tetragonal spinel manganomanganic oxide (based on the r²SCAN + U crystal structure) was studied in PBEsol with ACBN0's U's, where its theoretical VBM–CBM gap equals 1.27 eV.
Within OFR2, zinc-blende mercury(II) selenide (space group F-43m, no. 216) is found to have a theoretical VBM–CBM gap of 0.00 eV. In experiments on HgSe (F-43m), the band gap is 0.0 eV (zero-gap material).
monoclinic lithium azide (space group C2/m, no. 12) was studied in SCAN, where its theoretical VBM–CBM gap equals 4.20 eV.
Within DFT (LDA), CdI2-type titanium(II) chloride is found to have a theoretical VBM–CBM gap of 0.00 eV.
Within LC-ωPBE, orthorhombic disilver tungstate (space group Pnn2, no. 34) (geometry optimized with r2SCAN) is found to have a theoretical VBM–CBM gap of 8.29 eV. In the lab, it shows an optical gap of 3.22 eV (at an unstated temperature, on a commercial sample).
Within LAK, YCl3 (space group C2/m) is found to have a theoretical VBM–CBM gap of 5.17 eV.
orthorhombic Na1 O6 Sc1 Se2 (space group Pnma, no. 62) was studied in DFT-HSE06, where its theoretical VBM–CBM gap equals 5.47 eV. Experiment gives Na1 O6 Sc1 Se2 (Pnma) an optical gap of 5.5 eV (298 K, UV-vis diffuse reflectance).
rock-salt CaTe (space group Fm-3m) was studied in r²SCAN0, where its theoretical VBM–CBM gap equals 3.26 eV. As measured, it has an optical gap of 4.1 eV.
Within HSE06, corrected for spin-orbit coupling, orthorhombic Ba2 Bi1 Fe1 S5 (space group Pnma, no. 62) is found to have a theoretical VBM–CBM gap of 2.24 eV. As measured, it has a band gap of 1.28 eV (orthorhombic Pnma, powder, UV-vis-NIR absorption).
phenakite-type lithium orthomolybdate was studied in rev-vdW-DF2, where its theoretical VBM–CBM gap equals 4.33 eV.
Within DD-RSH-CAM with spin-orbit coupling, tetragonal Cu2 O5 S2 Sc2 Sr3 (space group I4/mmm, no. 139) (geometry optimized with r2SCAN) is found to have a theoretical VBM–CBM gap of 4.05 eV. In the lab, it shows a band gap of 3.11 eV (powder, diffuse reflectance).
Within DFT-r2SCAN, cubic dimagnesium plumbide (space group Fm-3m, no. 225) is found to have a theoretical VBM–CBM gap of 0.27 eV.
natisite-type Li<sub>2</sub>TiGeO<sub>5</sub> was studied in r²SCANh, where its theoretical VBM–CBM gap equals 5.16 eV.
Within PBE0, omeiite (OsAs<sub>2</sub>) (space group Pnnm, no. 58) (geometry optimized with r2SCAN) is found to have a theoretical VBM–CBM gap of 1.94 eV. In the lab, OsAs2 (Pnnm) shows an optical gap of 0.9 eV (298 K, diffuse reflectance).
Within LC-ωPBE, tetragonal Ag5 Cs1 Te3 (space group P4<sub>2</sub>/mnm, no. 136) (using the r2SCAN-rVV10 relaxed structure) is found to have a theoretical VBM–CBM gap of 4.47 eV.
Within DFT-HSE06, NiSO4 (space group Cmcm) is found to have a theoretical VBM–CBM gap of 4.99 eV.